Calculated properties

crystal  space group  system  theory  remark  mean atomic volume [Å³/atom]  measured
AuTaCl$_6$  R-3, #148  -  SevenNet-0 (machine-learned potential)  -  27.5  -
TiFeN  P4/nmm, #129  -  SevenNet-l3i5 (machine-learned potential)  -  10.6  -
KBaP  F-43m  +1.2% biaxial strain in the (110) plane  DFT (r2SCAN)  -  37.6  -
La$_4$Ir$_3$Ge  Pmm2, #25  P = 1.5 GPa  DFT (r2SCAN)  -  24.3  -
Hf4MoSi3  I4/mcm  -0.8% biaxial strain in the (110) plane  SevenNet-0 (machine-learned potential)  -  17.2  -
Fe$_4$IrAl$_5$  P4/mmm, #123  (001) in-plane biaxial strain of -1.6%  DFT (PBEsol)  -  11.7  -
MgCdHg$_2$Se$_4$  P4mm, #99  -  DFT (r2SCAN)  -  23.0  -
Mg$_4$SnSiO$_8$  P3m1, #156  under uniaxial strain of +2% in the [1-100] direction  PET-OMAD-S (machine-learned potential)  -  11.4  -
Ca$_2$MoO$_5$  C2, #5  (001) in-plane biaxial strain of -1.5%  DFT (PBEsol)  -  14.5  -
C$_{16}$H$_{11}$ClO  P1, #1  under uniaxial strain of +0.75% in the [010] direction  r²SCAN+D3(BJ)  -  9.9  unstrained C16H11ClO (P1): volume = 10.22 Å³/atom (100 K, diffraction)
Pd$_3$SeS$_5$  R3, #146  -  r²SCAN+D3(BJ)  -  17.8  -
C4H6O2  P21/c  at 1.5 GPa  rVV10  -  7.7  C4H6O2 (P21/c) at ambient pressure: volume = 8.96 Å³/atom (180 K, diffraction)
Ag$_{12}$InSn$_2$  I4/m, #87  -  PET-OMAD-S (machine-learned potential)  -  17.8  -
beta-UCdO$_4$  -  -  DFT (PBEsol)  -  14.1  volume = 14.09 Å³/atom (diffraction)
BaV3O8  C2/m  -  DFT (PBEsol)  -  15.0  -
Co$_2$Al$_2$Ge  P-3m1, #164  -  PET-OMat-S (machine-learned potential)  -  13.6  -
perovskite cadmium metatitanate  Pnma, #62  -  mBEEF  -  11.1  CdTiO3 (Pna21): volume = 11.03 Å³/atom (diffraction)
Nb$_3$MoRu$_2$  P4/mmm, #123  (001) in-plane biaxial strain of +2%  BEEF-vdW  -  16.7  -
Li6UO6  R-3m  -  MACE-MPA-0 (machine-learned potential)  -  11.9  volume = 11.35 Å³/atom (diffraction)
Hf$_2$Fe$_2$In  P4/mbm, #127  -  DFT (r2SCAN)  doubtful  17.4  -
W$_2$Ru  P-3m1, #164  -  DFT (PBEsol)  -  15.1  -
CuCd$_2$ScTe$_4$  C2, #5  -  DFT (PBEsol)  -  31.8  -
HfCu5Au4  C2/m  -  DFT (PBEsol)  -  14.7  -
CsHgAs$_3$O$_6$  R3, #146  -  DFT (r2SCAN)  -  20.1  -